{"formula": "Ba3SnO5", "sg": "P4/ncc", "xc": "hybrid DFT (HSE06)", "computed band-gap energy [eV]": 3.29}
{"formula": "Ba3Hg8Sn3", "sg": "Immm", "xc": "DFT (r2SCAN)", "density ρ [g/cm3]": 9.72, "E_compound − E_competing phases [meV/atom]": 40, "E_coh [eV atom⁻¹]": 1.84, "DOS at E_F [per eV per atom]": 0.42}
{"formula": "Mn3Co20B6 (110) surface", "sg": "#225", "xc": "DFT (r2SCAN)", "surface energy [J m⁻²]": 2.50}
{"formula": "MnFeGaO4", "sg": "#74", "xc": "r2SCAN+U", "G [GPa]": 66, "E [GPa]": 177}
{"formula": "silicocarnotite-type Ca3Y2Si3O12", "xc": "DFT (r2SCAN)", "magnetic moment per atom [μB/atom]": 0.00}
{"formula": "Sr15AgCu8O24", "sg": "#5", "xc": "r2SCAN+U", "volume [Å3/atom]": 14.4}
{"formula": "Ag2HgSiTeSe3", "sg": "#1", "xc": "r2SCAN+rVV10", "G [GPa]": 13, "E [GPa]": 36}
{"formula": "YAgGa", "sg": "#12", "xc": "DFT (r2SCAN)", "volume [Å3/atom]": 21.0}
{"formula": "MgAs4", "sg": "#92", "xc": "hybrid DFT (HSE06)", "computed minimum direct band gap [eV]": 1.48, "computed E_g (with SOC) [eV]": 1.42}
{"formula": "Ti2NbO6 (100) surface", "sg": "#136", "xc": "DFT (r2SCAN)", "WF [eV]": 4.75}
{"formula": "Ga2Te3", "sg": "#9", "xc": "HSE06+D3", "computed band-gap energy [eV]": 1.30, "lab value": "Ga2Te3 (F-43m): band gap 1.1 eV (298 K)"}
{"formula": "Zr48TiSi15", "sg": "#1", "xc": "DFT (r2SCAN)", "magnetic moment per atom [μB/atom]": 0.00}
{"formula": "Y15RuO16(O2)8", "sg": "#8", "xc": "DFT (r2SCAN)", "density ρ [g/cm3]": 5.26, "E_compound − E_competing phases [meV/atom]": 92, "E_coh [eV atom⁻¹]": 6.34}
{"formula": "CaAs2O6", "sg": "#162", "case": "F_{O}", "xc": "the study of a defect in HSE06 (with r2SCAN's lattice and size correction)", "HSE06 acceptor ionisation energy of the defect, measured from the top of the valence band [eV]": 4.42, "HSE06 trap depth of the deepest defect level, relative to the nearest band edge [eV]": 1.36, "HSE06 dopant donor ionization energy E_C − E_D [eV]": 1.36}
{"formula": "LiGe2N3", "sg": "Cmc21", "xc": "evGW0 from r2SCAN", "minimum direct band gap (evGW0) [eV]": 5.23, "lab value": "band gap 4.16 eV"}
{"formula": "Ba2Pt5Ge3 (100) surface", "sg": "#72", "xc": "RPBE", "remark": "on (100), with the saddle 2.04 eV below the gas", "dissociative adsorption barrier of gas-phase O2 (RPBE) [eV]": 0.00}
{"formula": "BaPd5As3", "sg": "#63", "xc": "DFT (r2SCAN)", "magnetic moment per atom [μB/atom]": 0.00}
{"formula": "La3SnN2", "sg": "#12", "xc": "hybrid DFT (HSE06)", "computed band-gap energy [eV]": 0.00}
{"formula": "TiNb2C2", "sg": "#166", "xc": "DFT (r2SCAN)", "computed band-gap energy [eV]": 0.00}
{"formula": "KZnAs", "sg": "#129", "xc": "G0W0 with spin-orbit coupling", "computed band-gap energy [eV]": 0.91}
{"formula": "La2TlIn", "sg": "#123", "xc": "DFT (r2SCAN)", "formation energy per atom [eV atom⁻¹]": -0.59}
{"formula": "Tl3ErSe3", "sg": "#148", "xc": "DFT (r2SCAN)", "remark": "4f moments left out", "magnetic moment per atom [μB/atom]": 0.00}
{"formula": "BaPdGa2Ge", "sg": "#107", "xc": "DFT (r2SCAN)", "density ρ [g/cm3]": 6.93, "E_compound − E_competing phases [meV/atom]": 19, "E_coh [eV atom⁻¹]": 3.77, "DOS at E_F [per eV per atom]": 0.40}
{"formula": "Hf5ZrN3", "sg": "#12", "xc": "DFT (r2SCAN)", "magnetic moment per atom [μB/atom]": 0.00}
{"formula": "Hf5Ge2Si2", "sg": "#64", "xc": "DFT (r2SCAN)", "density ρ [g/cm3]": 10.91, "E_compound − E_competing phases [meV/atom]": 19, "E_coh [eV atom⁻¹]": 6.22, "DOS at E_F [per eV per atom]": 0.58}
{"formula": "ordered HgSe0.25S0.75", "sg": "#5", "xc": "hybrid DFT (HSE06)", "computed minimum direct band gap [eV]": 2.34, "computed E_g (with SOC) [eV]": 2.31}
{"formula": "Nb2OF5", "sg": "#139", "xc": "DFT (r2SCAN)", "volume [Å3/atom]": 16.9}
{"formula": "AgCr3O8", "sg": "#12", "xc": "DFT (r2SCAN)", "magnetic moment per atom [μB/atom]": 0.00}
{"formula": "Mg2CrN3", "sg": "Cmc21", "xc": "DFT (r2SCAN)", "formation energy per atom [eV atom⁻¹]": -0.86}
{"formula": "Sc3Ni4Si4", "sg": "#71", "xc": "DFT (r2SCAN)", "volume [Å3/atom]": 14.1}
{"formula": "Rb6OBr4", "sg": "#167", "xc": "r2SCAN+rVV10", "density ρ [g/cm3]": 3.58, "E_compound − E_competing phases [meV/atom]": -13, "E_coh [eV atom⁻¹]": 3.02}
{"formula": "Tb3Au3Ga8 (112) surface", "sg": "#71", "xc": "DFT (r2SCAN)", "WF [eV]": 3.95}